Q: What does AM05 give for hexagonal Lu₅Sn₃ [P6₃/mcm, #193]?
A: The lattice constant a is 8.660 Å and the lattice constant c is 6.282 Å.

Q: What does revPBE+D3 give for cubic ytterbium hexaboride (YbB₆) [Pm3̄m, #221]?
A: The lattice constant a is 4.084 Å.
Experimentally, YbB6 (Pm-3m) has a = 4.14 Å (cubic).

Q: What does HSEsol give for rock salt europium monoxide?
A: The lattice constant a is 5.056 Å.
As measured, EuO (Fm-3m) has a = 5.143 Å (fcc, 298 K).

Q: What does revPBE+D3 give for bixbyite-type thulium(III) sulfide?
A: The lattice constant a is 12.376 Å.
Measurements on it find a = 12.489 Å (diffraction).

Task: estimate the HSEsol result for monoclinic Tl₂Hg₃Te₄ [C2/c, #15].
Answer: lattice constant a 12.714 Å, lattice constant b 7.351 Å, lattice constant c 13.800 Å and cell angle β 117.51 degrees

Task: estimate the DFT-HSE06 result for hexagonal lead chlorophosphate (Pb₅(PO₄)₃Cl) [P6₃/m, #176].
Answer: lattice constant a 10.118 Å and lattice constant c 7.337 Å
When it is measured, a = 9.976, c = 7.351 Å (pyromorphite).

Task: estimate the PBE+U result for BaMn2P2 [I4/mmm].
Answer: lattice constant a 4.163 Å and lattice constant c 13.289 Å
Experiment gives it a = 4.038, c = 13.065 Å (ThCr2Si2-type tetragonal, 300 K, powder XRD).

Q: What does RPBE give for CdI2-type cobalt(II) bromide?
A: The lattice constant a is 3.834 Å and the lattice constant c is 7.741 Å.
Experimentally, it has a = 3.69 Å.

Task: estimate the revPBE+D3 result for marcasite-type ruthenium diarsenide [Pnnm, #58].
Answer: lattice constant a 5.413 Å, lattice constant b 6.152 Å and lattice constant c 2.942 Å
When RuAs2 (Pnnm) is measured, a = 5.428, b = 6.183, c = 2.969 Å (diffraction, on the paper's own axes).

Q: What does vdW-DF3-opt2 give for half-Heusler HfPtSn?
A: The lattice constant a is 6.339 Å.
In the lab, it shows a = 6.31 Å (diffraction).

Q: What does r2SCANh give for CaMn₂O₄ marokite?
A: The lattice constant a is 3.153 Å, the lattice constant b is 9.943 Å and the lattice constant c is 9.655 Å.
As measured, it has a = 3.155, b = 9.988, c = 9.677 Å (293 K, diffraction, on the paper's own axes).

Q: What does OFR2 give for V5Si3 [I4/mcm]?
A: The lattice constant a is 9.323 Å and the lattice constant c is 4.685 Å.
Experimentally, it has a = 9.431, c = 4.756 Å (tetragonal).

Q: What does B3LYP give for orthorhombic Gd211 (BaGd₂CuO₅) [Pnma, #62]?
A: The lattice constant a is 12.402 Å, the lattice constant b is 5.772 Å and the lattice constant c is 7.377 Å.
Measurements on it find a = 12.321, b = 5.724, c = 7.226 Å (diffraction, on the paper's own axes).

Q: What does r2SCAN0 give for bixbyite-type thallium(III) oxide?
A: The lattice constant a is 10.467 Å.
In experiments on Tl2O3 (Ia-3), a = 10.59 Å (D5_3 (bixbyite type), diffraction).

Task: estimate the DFT (LDA) result for Ni3TeO6 [R3].
Answer: lattice constant a 5.009 Å and lattice constant c 13.572 Å
As measured, Ni3TeO6 (R3) has a = 5.103, c = 13.755 Å (diffraction).

Task: estimate the DFT-r2SCAN result for orthorhombic Bi₆Cu₃S₁₀I [Pnma, #62].
Answer: lattice constant a 17.615 Å, lattice constant b 4.001 Å and lattice constant c 27.487 Å
In the lab, Bi6Cu3S10I (Pnma) shows a = 17.476, b = 4.008, c = 27.391 Å (296 K, diffraction, on the paper's own axes).